Calculated properties

Compound	Space group	Functional	Result	measured
IrKH2Cl8	P-1, #2	r²SCAN+rVV10	largest spin magnetic moment in an atom-centered sphere 0.85 μB	-
lithium iron phosphate	Pnma, #62	r²SCAN+U	largest spin magnetic moment in an atom-centered sphere 3.49 μB; average spin splitting in the highest 1 eV of occupied states 0.002 eV; mean spin splitting ⟨ΔEs⟩ of the empty bands (lowest 1 eV) 0.002 eV; energy change from the most favourable altermagnetic order to the most favourable competing order 0.1 meV per magnetic atom	ordered moment 4.09 μB (for Fe)
FeMgSb6	C2/m, #12	r²SCAN+rVV10	largest spin magnetic moment in an atom-centered sphere 2.23 μB	-
FeCoSb4O12	Cmmm, #65	r²SCAN+U	largest spin magnetic moment in an atom-centered sphere 3.47 μB	-
Cu2Ge(PO4)2(OH)2·4H2O	P21/c	r²SCAN+U	largest spin magnetic moment in an atom-centered sphere 0.77 μB; energy change from the most favourable altermagnetic order to the most favourable competing order -0.2 meV per magnetic atom	-
BiVTi6	Amm2, #38	DFT-r2SCAN	largest spin magnetic moment in an atom-centered sphere 1.96 μB	-
Ru2Gd5O12	C2/m, #12	DFT-r2SCAN	largest spin magnetic moment in an atom-centered sphere 6.86 μB	-
FeTa4Ge	P4/mcc, #124	DFT-r2SCAN	largest spin magnetic moment in an atom-centered sphere 1.46 μB	-
CoMn3	Immm, #71	DFT-r2SCAN	largest spin magnetic moment in an atom-centered sphere 3.49 μB	-
PuLi4O5	I4/m, #87	r²SCAN+U	largest spin magnetic moment in an atom-centered sphere 2.00 μB	-
Na3Rh2PuS6	C2/m	DFT-r2SCAN	largest spin magnetic moment in an atom-centered sphere 4.54 μB	-
Rb2VPoSe2	C2/m	r²SCAN+rVV10	largest spin magnetic moment in an atom-centered sphere 0.53 μB	-
AlCuCsF6	Pnma, #62	r²SCAN+U	largest spin magnetic moment in an atom-centered sphere 0.82 μB; energy change from the most favourable altermagnetic order to the most favourable competing order 0.0 meV per magnetic atom	-
Al2PtCe	Cmcm, #63	DFT-r2SCAN	largest spin magnetic moment in an atom-centered sphere 1.00 μB	-
CoZnK2F6	Fm-3m, #225	r²SCAN+U	largest spin magnetic moment in an atom-centered sphere 2.64 μB	-
CoMgF6	P-31c, #163	r²SCAN+U	largest spin magnetic moment in an atom-centered sphere 0.88 μB; energy change from the most favourable altermagnetic order to the most favourable competing order -0.4 meV per magnetic atom	-
RuMoTi6	I4/mmm, #139	DFT-r2SCAN	largest spin magnetic moment in an atom-centered sphere 0.83 μB	-
Zr2MnK2Te6	C2/m, #12	r²SCAN+rVV10	largest spin magnetic moment in an atom-centered sphere 4.44 μB	-
GdCoB4	Pbam	DFT-r2SCAN	largest spin magnetic moment in an atom-centered sphere 6.92 μB; energy change from the most favourable altermagnetic order to the most favourable competing order -21 meV per magnetic atom	-
CaCoCuGe2	I-4m2	DFT-r2SCAN	largest spin magnetic moment in an atom-centered sphere 1.52 μB	-
ScMnF7	P21, #4	r²SCAN+U	largest spin magnetic moment in an atom-centered sphere 2.41 μB; energy change from the most favourable altermagnetic order to the most favourable competing order -0.2 meV per magnetic atom	-
dichromium carbide	P-31m, #162	DFT-r2SCAN	largest spin magnetic moment in an atom-centered sphere 1.79 μB	-
BiRu2O7	I212121	DFT-r2SCAN	largest spin magnetic moment in an atom-centered sphere 1.12 μB; energy change from the most favourable altermagnetic order to the most favourable competing order -84 meV per magnetic atom	-
IrCoBaO6	P312, #149	r²SCAN+U	largest spin magnetic moment in an atom-centered sphere 0.09 μB	-